Calculated properties

| Formula | Symmetry | Case | Theory | Remark | net magnetization [μB per atom] | expt. |
|---|---|---|---|---|---|---|
| Cr2Pt2AgAu3 | Fmmm | - | rVV10 | - | 1.02 | - |
| tetragonal CuMn7N2 | #123 | - | HSE12s | - | 2.71 | - |
| tetragonal AuCd2Co2RhTa2 | #115 | +3% biaxial strain in the (110) plane, other dimensions held | BEEF-vdW | - | 0.14 | - |
| monoclinic Fe2Ni2PdPt2 | #12 | - | BEEF-vdW | - | 1.16 | - |
| cubic FeGeReRh | #216 | - | HISS | - | 1.02 | - |
| Fe2Co2Pt5Au3 | Cm | - | HSE06 | - | 1.15 | - |
| L12 GeMn3 | - | - | LDA | - | 1.16 | GeMn3 (D0_22, I4/mmm): saturation moment per atom = 0.23 μB (298 K, composition Mn3.4Ge) |
| trigonal MoNbSeTe3 | #156 | on the lattice of MoVSeTe3 | HSE06 | - | 0.15 | - |
| L12 FePd3 | Pm-3m | - | HSEsol | - | 1.15 | saturation moment per atom = 1.09 μB (experimental moment per formula unit) |
| orthorhombic CoO8Sr4Ti | #65 | - | r2SCAN | - | 0.07 | - |
| tetragonal UNCl (uranium nitride chloride) | #129 | +3% uniaxial strain along [001] | r2SCAN | - | 0.67 | - |
| orthorhombic Co4Ga4TaTi3 | #25 | - | r2SCAN | - | 0.53 | - |
| monoclinic CrPSe3 | #12 | - | rev-vdW-DF2 | - | 0.55 | - |
| Ti3Au5 | P4/mmm | +1.5% shear strain between [001] and [100] | PBEsol | doubtful: the cells may be in different spin or electronic states, so their differences needn't come from the stated change | 0.04 | - |
| CuV2O6 | P-1 | - | LC-ωPBE | - | 0.11 | - |
| CeFe2Ga3 | P6/mmm | - | PBEsol | doubtful | 0.00 | - |
| tetragonal CoMnSi2Zr | #119 | - | HSE12s | - | 0.97 | - |
| cubic Fe (elemental iron) | #225 | spins up-up-down-down | PBEsol | - | 0.00 | Fe (Im-3m): saturation moment per atom = 2.2 μB (bulk) |
| orthorhombic CoMo5Ti2 | #47 | +3% uniaxial strain along [100], other dimensions held | HSE06 | - | 0.15 | - |
| Na3MoO4 | I-42m | - | PBEsol | - | 0.12 | - |
| orthorhombic CoNi2Ru | #44 | - | PBEsol | - | 0.78 | - |
| rhombohedral F6HgIr | #148 | - | r2SCAN | - | 0.12 | - |
| tetragonal Fe7Ni3PdPt3 | #99 | - | PBEsol+SOC | - | 1.60 | - |
| RbNaRhF6 | P312 | - | HISS | - | 0.11 | - |